{"compound": "AlBaGeH", "space_group": "P3m1", "expt.": "volume 21.32 Å³/atom (300 K, diffraction)", "method": "DFT (PBEsol)", "volume per atom [Å3/atom]": 20.6}
{"compound": "zinc-blende Sn0.5Ge0.5", "method": "r2SCAN+SOC", "volume per atom [Å3/atom]": 28.8}
{"compound": "B2 MgAg", "space_group": "Pm-3m", "expt.": "volume 18.00 Å³/atom (diffraction)", "method": "DFT (PBE)", "volume per atom [Å3/atom]": 18.5}
{"compound": "ordered Ta0.5Nb0.5", "space_group": "Pm-3m", "method": "r2SCAN meta-GGA", "volume per atom [Å3/atom]": 18.0}
{"compound": "TiSi2C3", "space_group": "I-4m2", "system": "+0.5% biaxial strain in the (001) plane", "method": "PET-OMAD-S (machine-learned potential)", "volume per atom [Å3/atom]": 11.3}
{"compound": "Ti", "space_group": "P6/mmm", "expt.": "Ti (P63/mmc): volume 17.66 Å³/atom (diffraction)", "method": "LAK", "volume per atom [Å3/atom]": 17.9}
{"compound": "ThCr2Si2-type Ir2Si2Y", "expt.": "Ir2Si2Y (P4/nmm): volume 16.12 Å³/atom (293 K, diffraction)", "method": "r2SCAN meta-GGA", "volume per atom [Å3/atom]": 16.4}
{"compound": "carbon", "space_group": "Fd-3m", "expt.": "volume 5.67 Å³/atom (283 K, diffraction)", "method": "r2SCAN meta-GGA", "volume per atom [Å3/atom]": 5.6}